Computed values

formula & space group & system & experiment & theory & remark & result \\
\hline
Ga4SeS3 & - & sheet, +0.8% uniaxial strain in its plane, at right angles to a shortest lattice vector & - & r2SCAN & - & theoretical minimum direct energy gap 2.733 eV \\
wurtzite lithium bromide & - & - & LiBr (cubic, Fm-3m): formation enthalpy = -351 kJ/mol (298 K) & vdW-DF2 & - & formation enthalpy -1.94 eV atom⁻¹ \\
rhombohedral VTaCSi & R3m, #160 & - & - & LDA (VWN) & - & electronic density of states near the Fermi level (within about 0.2 eV) 0.904 states/eV per atom; mean carrier speed at the Fermi energy 3.481 10⁵ m/s \\
platinum diselenide & - & sheet, +2% biaxial strain in its plane & - & PBE & - & frequency of the lowest Γ-point optical mode (negative values denote imaginary frequencies) 167.4 cm^-1 \\
MnZnH4 & Cmmm & - & - & PBE & - & electronic density of states near the Fermi level (within about 0.2 eV) 0.271 states/eV per atom; spin polarisation near the Fermi level -26.93 %; maximum atom-resolved spin moment 2.790 Bohr magnetons \\
ilmenite-type manganese metagermanate & R3̄, #148 & at 20 GPa & - & WC & - & net magnetization 0.00 μ_B/atom \\
wurtzite indium nitride & - & - & C12 = 104 GPa (wurtzite, 300 K); InN (P63mc): C11 = 225 GPa (film, grazing-incidence inelastic x-ray scattering), C13 = 108 GPa (film, grazing-incidence inelastic x-ray scattering), C33 = 265 GPa (film, grazing-incidence inelastic x-ray scattering) & r2SCAN & - & shear modulus (VRH average) 56.42 GPa; polycrystalline Young's modulus (Hill) 149.2 GPa; elastic stiffness constant C11 223.1 GPa; elastic stiffness constant C12 110.6 GPa; elastic stiffness constant C13 91.44 GPa; elastic stiffness constant C33 227.5 GPa \\
α-GeTe & R3m & +2.25% biaxial strain in the (0001) plane & - & LDA & - & strain energy 7.985 meV/atom; mean in-plane stress (negative in compression) 2.302 GPa \\
willemite-II silicon nitride & - & - & Si3N4 (amorphous): electron mass = 0.5 m_e (film, approximate value) & PW91 & doubtful: the k-points may have missed a band edge, or a crossing of bands & me* 0.58 m₀ \\
tetragonal CoMnSr₂O₆ & P4/mmm, #123 & -3% uniaxial strain along [110] & - & PBEsol & - & net magnetization 0.52 μ_B/atom \\
tetragonal tungsten trioxide & P4̄2₁m, #113 & - & WO3 (P21/c): density = 7.16 g/cm³ (crystalline, approximate) & PBE & - & unit-cell parameter a 7.654 angstrom; cell length c 3.919 angstrom; ρ 6.708 g/cc; avg. NN distance rNN 1.810 angstrom \\
tetragonal lead scandium niobate & P4/mmm, #123 & on the lattice of Ca2ScNbO6 & - & PBE & doubtful & hole effective mass (harmonic mean over directions) 0.470 m₀ \\